[r2SCAN+rVV10] CsTaAs2O8 in C2/m, no. 12: formation energy = -2.1 eV per atom
[hybrid DFT (HSE06)] B8 BaO, Lu dopant on a Ba site, substitution level 1/18 (remark: doubtful: the k-mesh, or the interpolation on it, may be too coarse): calculated widest gap near the Fermi level = 3.485 eV; vs experimental value: undoped BaO (Fm-3m): band gap = 4.2 eV (single crystal)
[PET-OMAD-S+D3(BJ) (machine-learned potential)] Sb4Te4SeS3 in P1: elastic Debye temperature = 189.9 K
[SevenNet-0 (machine-learned potential)] Mg2Pt3Al in Cmmm: shear modulus (Hill average) = 33.51 GPa, Young's modulus (Hill average) = 93.31 GPa, Poisson's ratio (Hill average) = 0.392, longitudinal speed of sound in a polycrystal = 4.013 km/s, transverse speed of sound in a polycrystal = 1.690 km/s, elastic Debye temperature = 227.8 K
[r2SCAN+SOC] Mo3Ir intermetallic in Pm-3n, no. 223, Cu dopant on an Ir site, substitution level 1/8: density of states within about 0.4 eV of the Fermi level = 0.973 states/eV per atom
[hybrid DFT (HSE06)] Ti3Ru2Cu intermetallic in P4/mmm, no. 123: density of states within about 0.2 eV of the Fermi level = 0.525 states/eV per atom
[DFT-PBEsol] Cr23C6-type Co23B6: density of states within about 0.4 eV of the Fermi level = 1.087 states/eV per atom, spin polarisation near the Fermi level = -51.68 %, largest spin moment on one atom = 1.965 μB
[optB88-vdW] barium ruthenium zinc phosphide BaRuZnP in P4/nmm, no. 129: density of states within about 0.2 eV of the Fermi level = 0.450 states/eV per atom
[DFT (r2SCAN)] hafnium zirconium iridium antimonide Hf3Zr3IrSb2 in P31m, no. 157: density of states within about 0.4 eV of the Fermi level = 0.677 states/eV per atom
[hybrid DFT (HSE06)] Ge2Sb4STe7 in Cm, no. 8, neutral Te vacancy defect (site 4 of 7), vs. pure elements, 42 atoms/cell (remark: doubtful: it includes the strain energy of another functional's geometry): formation energy = 1.6 eV
[DFT-PBEsol] strontium oxide SrO2 in Cmcm, no. 63, Y dopant on a Sr site, substitution level 1/12: net spin moment of the cell = 1 μB, largest spin moment on one atom = 0.467 μB
[DFT (r2SCAN)] Mg3Ni2In2 in R-3m, (10-11) surface, 11.5 Å film (remark: doubtful: the cells may differ in a second way, such as a distortion that only some of them made, so their differences needn't come from the stated change): surface energy = 1.0 J/m²
[SevenNet-0 (machine-learned potential)] Sr2MgTeO6 in C2/m, no. 12, S dopant on an O site (5-fold site), substitution level 1/24: substitution energy = 3.6 eV
[hybrid DFT (HSE06)] wurtz-stannite MgCu2SiS4: volume = 19 Å³ per atom; vs experimental value: volume = 18.83 Å³/atom (293 K, diffraction)
[WC] Ti2Co intermetallic, slab cut parallel to the (001) plane, slab thickness ca. 10 Å, Miller indices {100} in the underlying cubic lattice, Zr substitution at the outermost Ti positions: density of states within about 0.2 eV of the Fermi level = 1.111 states/eV per atom, spin polarisation near the Fermi level = -11.79 %, largest spin moment on one atom = 0.873 μB
[DFT-PBEsol] barium lanthanum copper oxide Ba2LaCu3O7 in P4mm, no. 99: density of states within about 0.4 eV of the Fermi level = 0.371 states/eV per atom